1. orthorhombic Cd6 Mn1 (space group Cmcm, No. 63): r2SCAN volume per atom 21.4 Å³/atom
2. Ni3Sn-type Ti₃In, Na_Ti, 16.7% Na-doped: r2SCAN a-axis lattice constant 5.971 Å, lattice constant c 4.847 Å, ⟨d⟩ from the doped site to its 12 NNs 3.002 Å, change in cell volume per atom 4.306 %
3. monoclinic Mg1 O3 Zn2 (space group Pm, No. 6), Hg_Zn (site 4 of 4), substituted fraction x = 1/16: LDA (remark: doubtful: it includes the strain energy of another functional's geometry) ΔE_sub 2.84 eV
4. monoclinic Nb1 Se6 Zr2 (space group C2/m, No. 12), two-dimensional crystal, thickness 1 layer: LDA near-Fermi-level density of states (DOS, window half-width ≈ 0.2 eV) 0.391 states/eV per atom
5. tetragonal Al4 Cu5 (space group I4/mmm, No. 139), Pd_Cu (next to 4 Al and 8 Cu), substituted fraction x = 1/15: SevenNet-l3i5 (machine-learned potential) ΔE_sub -0.90 eV
6. trigonal Cd6 S1 Se1 Te4 (space group P3m1, No. 156), V_Te (q = 0) (site 1 of 4), 36 atoms per supercell: HSE06 theoretical largest Eg near the Fermi energy 1.119 eV, theoretical occupied-unoccupied gap 1.119 eV
7. orthorhombic Cu1 Mg1 O4 V1 (space group Cmcm, No. 63), Cl_O (4-fold site), substituted fraction x = 1/16: TASK net magnetic moment of the simulation cell (spin only) 0.981 μ_B, maximum local spin moment 1.056 μ_B
8. rhombohedral Pd3 Se4 (space group R3̄m, No. 166), Se_Pd (q = 0) (next to 6 Se), Pd-rich environment, 28 atoms per supercell: rMS-RPBEl (remark: doubtful: it includes the strain energy of another functional's geometry) defect formation energy 2.32 eV
9. monoclinic Cd1 O6 Sr2 Te1 (space group C2/m, No. 12), Liᵢ (q = 0), 30-atom cell, chemical potentials of the pure elements: MACE-MPA-0+D3(BJ) (machine-learned potential) defect formation energy -0.55 eV
10. tetragonal Co1 Sc3 Zn2 (space group P4/mmm, No. 123), (110) surface, d_slab = 4.5 Å: r2SCAN magnetic moment 0.11 μB/atom
11. Ag2SeO3 (space group P21/c): optB88-vdW theoretical largest Eg near the Fermi energy 1.783 eV, theoretical occupied-unoccupied gap 1.783 eV; vs observed: band gap = 3.72 eV (powder, diffuse reflectance)
12. monoclinic Ba1 Ca1 Se4 Sr2 (space group P2/m, No. 10), Te_Se (next to 2 Ba, 1 Ca and 3 Sr), substituted fraction x = 1/16: HSE06 ΔE_sub 0.83 eV
13. Ti2Rh4Ni2B (space group I4/mmm), (101) surface, 13.2 Å film: r²SCAN+rVV10 work function 5.33 eV
14. FrGaP (space group Immm), (100) surface, 3.9 Å film: HLE17 conduction band minimum below the vacuum level 2.50 eV
15. rhombohedral Cu3 Pt1 (space group R3̄m, No. 166): PBEsol volume per atom 12.5 Å³/atom
16. Mo2SeS3 (space group Pm), sheet, 2 layers: mTASK theoretical Eg (direct) 1.526 eV